Computed values

r²SCAN run on orthorhombic Mg2ZnSSe2 in Cmc2_1 finished: calculated bandgap energy = 3.13 eV
PET-OMAD-S (machine-learned potential) run on orthorhombic YSc2InN4 in Cmmm, +0.5% equibiaxial strain in (001) (remark: without LO-TO splitting) finished: top zone-centre optical mode = 618 1/cm
GGA-PBEsol run on tetragonal Cs2Li2SSe in P4mm (remark: without LO-TO splitting) finished: top zone-centre optical mode = 366 1/cm
r²SCAN run on orthorhombic SrPtH4 in Immm finished: V/N = 12.3 Å3/atom
r²SCAN run on tetragonal Ca2PdH4 in I4/mmm finished: hole effective mass (harmonic mean over directions) = 0.807 m_e
HSE run on rhombohedral HfTeF2 in R3m finished: heat of formation = -2.51 eV atom⁻¹
r²SCAN run on orthorhombic Y2Mn4SnSi3 in Amm2 finished: electronic density of states near the Fermi level (within about 0.4 eV) = 0.586 states/eV per atom, spin polarisation near the Fermi level = -10.72 %, highest phonon frequency at q = 0 for the cell used in the calculation = 373.8 1/cm, largest on-site spin moment = 2.560 Bohr magnetons, alloy formation enthalpy from the I4/mmm parent compounds YMn2Si2 and YMn2Sn2 = 64.83 meV atom⁻¹
PET-OMAD-S (machine-learned potential) run on Mg2SiO4 in P-3m1, +1% biaxial strain in the (0001) plane finished: strain energy Es = 1.493 meV atom⁻¹, ⟨σ∥⟩ (tension positive) = 2.236 GPa
DD-r²SCANH run on rhombohedral ordered Ga0.6Al0.4N in R3m finished: calculated bandgap energy = 4.42 eV [expt.: Ga0.6Al0.4N (alloy, wurtzite, P63mc): band gap = 4.22 eV (film, 295 K, optical transmission)]
GGA-PBEsol run on orthorhombic SrInAlTeSe3 in Aem2 (remark: doubtful) finished: hole effective mass (harmonic mean over directions) = 0.790 m_e
RPA@r²SCAN run on ZrCu2Zn in Fm-3m finished: heat of formation = -0.24 eV atom⁻¹
optPBE-vdW run on tetragonal Y2PdAg in P4/mmm, -2% equibiaxial strain in (110) (remark: without LO-TO splitting) finished: top zone-centre optical mode = 174 1/cm